When MnV5O6 (C2/m) is calculated with PBE+U, the theoretical bandgap is 1.44 eV.
When Zr2V3Si3B (Cmcm) is calculated with DFT (r2SCAN), the E_f is -0.72 eV/atom.
When the rubidium calcium nitride RbCaN (P4/nmm) is calculated with DFT (r2SCAN), the theoretical lowest direct bandgap is 1.38 eV.
When the lead tin oxide PbSnO2 (Pc) is calculated with r2SCAN+rVV10, the E_f is -1.35 eV/atom.
We ran r2SCAN+U on the thallium iron chromium fluoride TlFeCrF6 (P4_2/mmc) and found that its largest site-resolved magnetic moment is 3.51 μB, its magnetisation μ_0M is 0.62 T and its magnetic energy difference ΔE = E_other − E_FM (lowest-energy other order) is 4.7 meV per magnetic atom.
We ran r2SCAN+U on Li3CrO4 (I-42m) and found that its total magnetic moment per atom is 0.12 μB/atom.
We ran DFT (r2SCAN) on the rubidium aluminum hydride Rb2AlH3 (P6_3mc) and found that its total magnetic moment per atom is 0.00 μB/atom.
We ran hybrid DFT (HSE06) on magnesium indium selenide (P2_1/m) and found that its theoretical bandgap is 1.82 eV.
When Cs2UPoO6 (Fm-3m) is calculated with DFT (r2SCAN), the E_f is -2.25 eV/atom.
We ran hybrid DFT (HSE06) on the calcium hafnium oxide Ca2Hf3O8 (R-3m) and found that its theoretical lowest direct bandgap is 5.99 eV, its density ρ is 6.68 g/cc and its decomposition energy (negative if stable) is 58 meV atom⁻¹.
We ran r2SCAN+U on Li2Ni2TeO6 (C2/m) and found that its average volume per atom is 10.2 Å^3/atom.
When Cs5AuSn4 (P21) is calculated with hybrid DFT (HSE06), the theoretical lowest direct bandgap is 1.18 eV.
When gadolinium monosilicide (Pnma) is calculated with DFT (PBE), the largest site-resolved magnetic moment is 7.04 μB, the magnetisation μ_0M is 0.00 T, the magnitude of the spin polarisation P at the Fermi energy is 0.0 % and the magnetic energy difference ΔE = E_other − E_FM (lowest-energy other order) is -5 meV per magnetic atom. In experiments on it, the saturation moment per atom is 3.65 μB (single crystal, in a saturating field, 4.2 K, pulsed-field magnetization up to 40 T).
We ran r2SCAN+D3 on antimony trioxide (Fd-3m) and found that its theoretical bandgap is 3.51 eV. In experiments on it, the band gap is 4.2 eV (senarmontite).
We ran r2SCAN+U on the strontium yttrium iron oxide Sr2YFe3O8 (P4/mmm) and found that its largest site-resolved magnetic moment is 3.83 μB, its magnetisation μ_0M is 0.00 T and its magnetic energy difference ΔE = E_other − E_FM (lowest-energy other order) is -279 meV per magnetic atom.
We ran DFT (r2SCAN) on the rubidium ruthenium oxide RbRuO2 (I-42d) and found that its density ρ is 5.42 g/cc, its decomposition energy (negative if stable) is 303 meV atom⁻¹, its E_coh is 4.20 eV/atom and its D(E_F) is 0.29 per eV per atom.